According to r²SCAN, a (201)-oriented surface of L10 FeNi has a surface energy γ of 2.56 J/m^2.

At the r²SCAN level, Fe9Ir3B4 in #6 shows a mean atomic volume of 10.6 Å³/atom.

According to r²SCAN, a (001)-oriented surface of D022 TiAl3 has a surface energy γ of 1.95 J/m^2.

According to optB86b-vdW, 1T-TiSeS in #156 has an E_form of -1.28 eV/atom.

At the RPBE level, the (001) surface of ScSbS3 in P21/m shows a DFT-RPBE adsorption energy E_ads of H of 1.11 eV.

According to an optimally tuned hybrid (PBE-based), Cs3InO3 in C2/m has a tuned short-range Fock exchange fraction α of 22.0 % and a spread Ω of the Wannier function used in the optimal tuning of 1.72 Å².

At the r²SCAN level, a (001)-oriented surface of BiTh2N2 in #139 shows a surface energy γ of 0.96 J/m^2.

According to r²SCAN, the (100) surface of rock-salt HfC in Fm-3m has an energy of hydrogen adsorption with the regularized-restored SCAN (r²SCAN) functional of -0.52 eV.

At the r2SCAN+rVV10 level, a neutral Sb vacancy in Bi2SbTe2S in P-3m1 shows a vacancy-induced change in total magnetic moment of 1.86 Bohr magnetons.

According to r2SCAN+U, PbMg4Fe3P16O48 in #2 has a mean atomic volume of 12.5 Å³/atom.

According to DD-r2SCANH, Sr3HoRhO6 in #167 (remark: 4f levels left out) has an E_g^dir − E_g (DD-r2SCANH) of 0.08 eV.

At the r2SCAN+rVV10 level, Ba2HfO4 in #139 shows a mean atomic volume of 16.6 Å³/atom.

According to r²SCAN, a (0001)-oriented surface of CdTi4N3 in #194 has a surface energy γ of 1.61 J/m^2.

According to r²SCAN, Mg2TiO4 in #139 has a mean atomic volume of 11.1 Å³/atom.

At the r²SCAN level, CdZn4Te5 in #156 shows a mean atomic volume of 29.9 Å³/atom.

According to r²SCAN, ThAlGe in #109 has a mean atomic volume of 22.5 Å³/atom.

According to the study of a defect (r2SCAN+rVV10, along one configuration coordinate), Pt on Cu's site in Cu2InAlTe4 in I-4 has a full width at half height of the defect luminescence band at 300 K of 0.14 eV.

At the r2SCAN+rVV10 level, Cd3Zn2TeSe4 in Imm2 shows a magnetization M of 0.00 μB/atom.

According to r2SCAN+rVV10, a (001)-oriented surface of RuB4 in #59 has a surface energy γ of 2.68 J/m^2.

According to r2SCAN+rVV10, SrPd3In2 in #191 has a mean atomic volume of 20.8 Å³/atom.

At the r²SCAN level, a (010)-oriented surface of ZrRhZn in #63 shows a surface energy γ of 1.73 J/m^2.

According to r2SCAN+rVV10, a (01-15)-oriented surface of Sb3Se4 in #166 has a surface energy γ of 0.15 J/m^2.

At the r²SCAN level, zinc-blende MgTe shows a density of 3.73 g cm⁻³, a decomposition energy ΔE_d (compound minus competing phases) of -525 meV per atom and an E_coh per atom of 3.05 eV/atom. When MgTe (phase not stated) is measured, the cohesive energy is 132 kcal/mol (four-coordinate structure). When MgTe (wurtzite, P63mc) is measured, the density is 3.86 g/cm³ (calculated (X-ray) density).

According to evGW0, NaBaRhH6 in #216 has a calculated energy gap of 5.24 eV.

According to r2SCAN+U+rVV10, β-FeMoO4 in C2/m has an E_form of -1.82 eV/atom. Experimentally, FeMoO4 (C2/m) has a formation enthalpy of -1060 kJ/mol (298 K, Kubaschewski's thermochemical tables).

According to r²SCAN, a dilute O impurity in TiVC2 in #166 has a solution energy of O on the C site of -3.89 eV, an enthalpy of solution of O substituting for C at the solubility limit of 0.47 eV and a misfit volume of substitutional oxygen on the carbon sublattice of 1.2 Å3.

At the r2SCAN+U (on a learned potential's structures, which DFT didn't relax again where its forces were small, with any size correction from that potential's own relaxations) level, Zr2SnO6 in C2/m (remark: here with no correction for the supercell's size) shows an activation barrier for oxygen vacancy migration in three dimensions of 1.44 eV.

According to the study of a defect (r2SCAN+rVV10, along one configuration coordinate), a manganese dopant on a vanadium site in β-V2O5 has a full width at half height of the defect luminescence band at 300 K of 0.53 eV and a HR factor of the defect of 5.3.

At the r²SCAN level, the (001) surface of orthorhombic CaZrO3 in Pnma shows a surface energy γ of 1.31 J/m^2.

At the r²SCAN level, the (001) surface of CaLaCo4Ge4 in P4/mmm shows a work function φ of 2.09 eV.

At the r²SCAN level, TbMn4Si2 in Cmmm (remark: 4f levels left out) shows a calculated energy gap of 0.00 eV.

According to r²SCAN, InV2O6 in #12 has an E_form of -2.36 eV/atom.